Simulation summary

## hexagonal lanthanum oxysulphide, +4.5% (0001) biaxial strain
optB86b-vdW results
theoretical E$_{g}$ (direct): 3.304 eV

## dipotassium monoxide (K$_{2}$O) in R$\bar{3}$m
vdW-DF-cx results
theoretical VBM–CBM gap: 1.6 eV

## Ag$_{2}$CdSnSe$_{4}$ in Aem2
DFT-PBEsol results
ΔH$_{f}$: -0.2 eV/atom
experimental value: Ag2CdSnSe4 (orthorhombic, Cmc21): formation enthalpy = -300.8 kJ/mol (298 K, EMF)

## Lu5Ru4In in P4/mmm
DFT-PBEsol results
lowest zone-center optical phonon frequency (negative if imaginary): 38.02 cm^-1

## AgAlSe2 in P-4m2, +1.5% biaxial strain in the (001) plane
DFT-PBEsol results
onset energy of strong light absorption (abs. coeff. 10/μm): 2.463 eV
optical reflectance for 589 nm light: 25.07 %
refractive index n (λ = 589 nm): 2.945
imaginary refractive index (589 nm): 0.398
refractive index n (λ = 193 nm): 2.153
imaginary refractive index (193 nm): 2.067
experimental value: unstrained AgAlSe2 (chalcopyrite, I-42d): refractive index = 2.47

## Ti$_{2}$Co$_{3}$Ni$_{2}$Al$_{3}$ in P4mm
PET-OMat-S (machine-learned potential) results
modulus of rigidity (Hill average): 56.84 GPa
E$_{Hill}$: 152.4 GPa
elastic constant C$_{11}$: 193.2 GPa
elastic constant C$_{12}$: 125.0 GPa
elastic constant C$_{13}$: 149.0 GPa
elastic constant C$_{33}$: 213.1 GPa

## germanium(IV) oxide (GeO$_{2}$) in I4/m
AM05 results
theoretical E$_{g}$ (direct): 2.836 eV
experimental value: GeO2 (rutile, P42/mnm): band gap = 4.68 eV (10 K, optical absorption)

## C$_{6}$H$_{10}$INO$_{2}$ in P$\bar{1}$
r²SCAN+D3(BJ) results
theoretical E$_{g}$ (direct): 4.005 eV

## Pt7Ni4 in P-1
MEAM (force field) results
lowest zone-center optical phonon frequency (negative if imaginary): 75.00 cm^-1

## Au$_{2}$InSn$_{2}$ in P6$_{3}$/mmc
DFT-PBEsol results
remark: doubtful
D(E) averaged from about 0.2 eV below to about 0.2 eV above E$_{F}$: 0.360 states/eV per atom

## SnAu$_{2}$SbBi$_{2}$ in Cm
DFT-PBEsol results
minimum first-shell coordination distance d$_{min}$ of Sn: 2.803 Å
longest center-to-vertex distance in the Sn coordination polyhedron: 3.479 Å

## Rb3NiH6 in Fm-3m
DFT (r2SCAN) results
polycrystalline Poisson's ratio ν (Hill average): 0.294
v$_{L}$ (polycrystal): 3.258 km/s
isotropic aggregate V$_{S}$: 1.761 km/s
Debye temperature (elastic): 231.8 K